Q: What does PBE+U give for Rb6V2O7 in P21/c?
A: The ΔE_f is -2.08 eV per atom.

Q: What does PET-OMAD-S (machine-learned potential) give for C3N3Ru2Ta4 in P-62m, #189 (+3% biaxial strain in the (10-10) plane)?
A: The elastic strain energy is 33.24 meV per atom and the mean biaxial stress (tension positive) is 16.21 GPa.

Q: What does PBEsol give for B8CrMo in C2/m, #12 (+1.6% uniaxial strain along [010])?
A: The V/N is 7.9 Å3/atom.

Task: estimate the PBEsol result for yttrium nickel borocarbide (YNi2B2C) in I4/mmm, #139 (at 15 GPa).
Answer: density of states within about 0.2 eV of the Fermi energy 0.427 states/eV per atom

Task: estimate the HSE06@PBE result for CsAu3O2 in P-3m1.
Answer: theoretical band gap E_g 2.88 eV

Q: What does PBE give for CSi7 in R3, #146?
A: The density of states within about 0.2 eV of the Fermi energy is 0.126 states/eV per atom.

Q: What does LDA give for La2LuScO6 in P-6m2?
A: The V/N is 14.9 Å3/atom.

Task: estimate the PBEsol result for ordered InP0.25As0.5Sb0.25 in P3m1, #156.
Answer: lowest zone-center optical phonon frequency (negative if imaginary) 28.75 1/cm

Task: estimate the PBEsol+D3(BJ) result for Cs2Zn2Cl3Br3 in P-6m2 (-1.2% biaxial strain in the (10-10) plane).
Answer: V/N 26.8 Å3/atom

Q: What does r²SCAN give for Al2O3 in Pna21?
A: The maximum first-shell Al–neighbour separation r_max is 2.241 Å.

Q: What does PBEsol give for Fe2MnNi3 in Pmmm, #47 (-3.6% biaxial strain in the (100) plane, other dimensions held)?
A: The mean nearest-neighbour distance is 2.371 Å, the shortest Ni nearest-neighbour distance is 2.363 Å and the maximum first-shell Ni–neighbour separation r_max is 2.456 Å.

Task: estimate the PBE+D3(BJ) result for β-gallium(II) selenide in P63/mmc, #194.
Answer: bulk modulus B 32 GPa
When GaSe (P-6m2) is measured, the bulk modulus is 28.6 GPa (the Reuss average, which is a lower bound, from measured elastic constants).

Task: estimate the PBE result for K2O6TaV in P4/mmm, #123.
Answer: elastic stiffness c44 106.2 GPa, Voigt-Reuss-Hill Poisson ratio ν_VRH 0.224, longitudinal wave speed c_L in a polycrystal 7.820 km s⁻¹, transverse wave speed c_T in a polycrystalline solid 4.665 km s⁻¹ and elastic Debye temperature θ_D 667.6 K

Task: estimate the r²SCAN result for Sn2Ga2S5 in P-3m1.
Answer: density of states within about 0.2 eV of the Fermi energy 0.166 states/eV per atom

Task: estimate the GFN1-xTB (tight binding) result for 2H-tungsten diselenide (+1.5% biaxial strain in the (0001) plane).
Answer: V/N 19.3 Å3/atom
In experiments on unstrained WSe2 (P63/mmc), the volume is 20.15 Å³/atom (diffraction).

Task: estimate the r²SCAN result for HgPbTe2 in R-3m, #166 (at 2 GPa).
Answer: volumetric change -3.889 %

Task: estimate the PBEsol result for AlAsCd3Ni3 in Pmm2, #25 (at 2.5 GPa).
Answer: lattice parameter a 3.545 Å, lattice parameter b 8.226 Å, c 4.110 Å, density 8.524 g/cm^3, mean nearest-neighbour distance 2.566 Å and shortest Ni nearest-neighbour distance 2.500 Å

Q: What does MACE-MPA-0 (machine-learned potential) give for ScAlO3 in R3c?
A: The V/N is 10.0 Å3/atom.
In the lab, ScAlO3 (Pnma) shows a volume of 9.30 Å³/atom (293 K, diffraction).

Task: estimate the r²SCAN result for BiIn2Sb in P4mm, #99 (+2.25% biaxial strain in the (001) plane, other dimensions held) (remark: doubtful).
Answer: density of states within about 0.4 eV of the Fermi energy 0.294 states/eV per atom

Task: estimate the r²SCAN result for WMoPt2 in Pm (+4.5% uniaxial strain along [001]).
Answer: lattice parameter a 5.593 Å, lattice parameter b 4.448 Å, c 5.859 Å, density 17.86 g/cm^3, mean nearest-neighbour distance 2.735 Å and shortest W nearest-neighbour distance 2.688 Å

Task: estimate the optB88-vdW result for D023 ZrAl3 in I4/mmm.
Answer: density of states within about 0.2 eV of the Fermi energy 0.264 states/eV per atom

Task: estimate the PBE result for 2H-CuO2Sc in P63/mmc, #194 (+0.8% biaxial strain in the (0001) plane).
Answer: elastic strain energy 0.923 meV per atom and mean biaxial stress (tension positive) 1.686 GPa

Task: estimate the MACE-MPA-0 (machine-learned potential) result for zinc-blende gallium antimonide (+2% uniaxial strain along [110]) (remark: without LO-TO splitting).
Answer: highest optical phonon frequency at Γ 199 1/cm
Experiment gives unstrained GaSb (zinc blende, F-43m) a highest zone-centre phonon of 225.6 cm⁻¹ (Raman scattering).

Q: What does r²SCAN give for vanadium mononitride (VN) in P63/mmc, #194 (+1% biaxial strain in the (0001) plane) (remark: without LO-TO splitting)?
A: The highest optical phonon frequency at Γ is 708 1/cm.

Q: What does PBEsol give for Al2O6SrTi in I-42m, #121?
A: The m_e* is 1.32 mₑ.

Q: What does PBE+D4 give for ordered Mg0.5Zn0.5O in P-4m2, #115 (+2% biaxial strain in the (001) plane)?
A: The theoretical minimum direct energy gap is 1.782 eV.
Measurements on Mg0.5Zn0.5O (alloy, P63mc) find a band gap of 4.5 eV (film).

Q: What does PBEsol give for As2LaRu2 in I4/mmm, #139 (on the lattice of LaRu2Si2)?
A: The theoretical band gap E_g is 0.00 eV.
Experiment gives unstrained As2LaRu2 (I4/mmm) a band gap of 0 eV (a metal, no gap).

Task: estimate the HSEsol result for O8Ti3W in Cmmm, #65.
Answer: maximum spin magnetic moment on a single atom 0.413 μ_B

Task: estimate the PBEsol result for C5SiSn6 in Cm, #8 (at 4 GPa).
Answer: density of states within about 0.4 eV of the Fermi energy 0.268 states/eV per atom

Q: What does PBE give for ordered Zr0.5Hf0.5N in P4/mmm, #123 (remark: doubtful: it includes the strain energy of another functional's geometry)?
A: The ΔE_f is -1.71 eV per atom.

Task: estimate the HSE06 result for GeO8Si2Ti in Immm, #71.
Answer: theoretical band gap E_g 3.43 eV

Task: estimate the PW91 result for Mn2Pt2SbSn in R3m, #160.
Answer: total magnetic moment per atom 1.22 Bohr magnetons per atom